Computed values

According to PBEsol, MgZnSe₂ [P3m1, No. 156] has an electron effective mass of 0.13 m_e.
At the PBE level, a substitutional platinum impurity at the iron site in FeCo₂ [P3̄m1, No. 164] (25% Pt) shows a density of states within about 0.4 eV of the Fermi level of 1.069 states/eV per atom, a spin polarisation near the Fermi level of -53.79 %, a net spin moment of the cell of 20.99 μB and a largest spin moment on one atom of 2.464 μB.
At the LDA level, Fe₂GeO₄ [Fd3̄m, No. 227] shows a formation energy of -1.5 eV/atom.
At the r2SCAN level, a substitutional niobium impurity at the tungsten site in TaW₂Mo₂N₅ [P6̄m2, No. 187] (1 in 8) (remark: doubtful: the cells may differ in a second way, such as a distortion that only some of them made, so their differences needn't come from the stated change) shows a substitution energy of -2.6 eV.
At the GFN1-xTB (tight binding) level, As substituting for Si (site 3 of 3) in CSi7 [R3] (1 in 28) shows a density of states within about 0.4 eV of the Fermi level of 0.256 states/eV per atom.
According to r2SCAN, a (001) film of In (about 7 Å thick) has a computed band gap of 0.0 eV.
According to PBEsol, a substitutional mercury impurity at the gold site (next to 1 Au, 4 Cu and 5 In) in Au₃CuIn₂ [P4mm, No. 99] (1 in 12) has a density of states within about 0.4 eV of the Fermi level of 0.300 states/eV per atom.
According to PBE, Pt₃Se₂Te₄(010) surface [Cm, No. 8] (7.9 Å film) has a density of states within about 0.2 eV of the Fermi level of 0.514 states/eV per atom.
According to PBEsol, a substitutional yttrium dopant (site 1 of 2) in 9R Li [R3̄m, No. 166] (1 in 48) has a density of states within about 0.4 eV of the Fermi level of 0.515 states/eV per atom.
According to HSE06, Bi₄Se₃S₂Te [Cm, No. 8] (remark: doubtful: it includes the strain energy of another functional's geometry) has an energy of mixing from Bi4Se5Te and Bi4S5Te in the C2/m structure of 4.176 meV/atom.
According to LDA, an atomically thin sheet of Zn₃SiGe₂S₉ has a formation energy of -0.5 eV/atom.
According to PBE, the (100) surface of Ru3Co4 [C2/m] (12.4 Å film) (remark: doubtful: it includes the strain energy of another functional's geometry) has a surface energy of 2.7 J/m2.
According to PBE, NbSiC₂(112̄0) surface [P3m1, No. 156] (6.4 Å film) has a mean distance to the nearest neighbour of 1.898 Å, a distance between the film's outermost nuclei of 4.948 Å and a shortest distance between two atoms of 1.814 Å.
According to PBEsol, the (101) surface of Zr4AuP [P4/mcc] (6.2 Å film) has a surface energy of 1.8 J/m2.
At the PBEsol level, Na₂CeYSe₄ [C2/m, No. 12] shows a volume of 26 Å³/atom.
According to PBEsol, SrPbF₄(112̄0) surface [R3̄m, No. 166] (4.1 Å film) has an ionization potential of 6.6 eV.
According to PBEsol, Al₂AsSb [R3m, No. 160] has an electron effective mass of 0.08 m_e.
At the PBE level, a substitutional germanium impurity at the bismuth site in CsBi₂ [Fd3̄m, No. 227] (1 in 16) shows a density of states within about 0.4 eV of the Fermi level of 0.462 states/eV per atom.
According to HSE06, MgAgAs-type ScAuSn(110) surface (20.7 Å film) (remark: doubtful) has a work function of 4.0 eV.
According to r2SCAN, Si₄Sn₃Ge [P4̄3m, No. 215] has a density of 4.378 g/cm³, a mean distance to the nearest neighbour of 2.505 Å, a lattice constant a of 5.899 Å, a mean distance from Sn to its 4 nearest neighbours of 2.589 Å and a mean distance from Ge to its 4 nearest neighbours of 2.455 Å.
According to PBE+D3(BJ), a substitutional lead impurity at the gallium site (site 1 of 2) in ε-GaTe (1 in 16) (remark: doubtful: the moment doesn't fit the electron count, so bands are partly filled on this k-mesh) has a net spin moment of the cell of 0.556 μB and a largest spin moment on one atom of 0.061 μB.
According to r2SCAN+rVV10, a neutral S-on-Se antisite in Sr4Se3S [Pm-3m] (32-atom cell, from the pure elements) (remark: doubtful: it includes the strain energy of another functional's geometry) has a formation energy of -0.2 eV.
According to LDA, an atomically thin sheet of rhombohedral InSe (1 layer) has an electron affinity of 4.7 eV. Experimentally, InSe (layered, R3m) has an electron affinity of 4.45 eV (few layers).
At the PBEsol level, Al₂CoCu(110) surface [P4/mmm, No. 123] (4.0 Å film) shows a surface energy of 1.9 J/m2.
At the PBE level, HfZrO₄ [I4₁/a, No. 88] shows a density of 8.111 g/cm³, a lattice constant a of 5.100 Å, a lattice constant c of 10.51 Å and a mean distance from Zr to its 4 nearest neighbours of 2.082 Å.
At the PBEsol level, an atomically thin sheet of TiSnSe₄ [P2/m, No. 10] (1 layer) (remark: doubtful: it includes the strain energy of another functional's geometry) shows a formation energy of -0.7 eV/atom.
At the HSE06 level, an atomically thin sheet of r-BN (1 layer) shows an ionization potential of 6.6 eV.
At the HSE06 level, Sn₂SSe(100) surface [Pmn2₁, No. 31] (6.2 Å film) shows a computed smallest direct gap of 1.343 eV.
According to rev-vdW-DF2, Al₄NAs₃ [I4̄2m, No. 121] has an electron effective mass of 0.15 m_e.
At the r2SCAN level, Pt₂Ga₃(0001) surface [P3̄m1, No. 164] (10.5 Å film) (remark: doubtful) shows a density of states within about 0.2 eV of the Fermi level of 0.213 states/eV per atom.
At the rev-vdW-DF2 level, an atomically thin sheet of PtPdSe₂S₂ [Pc, No. 7] (2 layers) shows a mean distance to the nearest neighbour of 2.305 Å, a height between the outermost atoms of 5.229 Å and a mean spacing of the layers of 3.751 Å.
According to PBE, GaAl₄P₄As(010) surface [Cm, No. 8] (7.9 Å film) has a surface energy of 0.8 J/m2.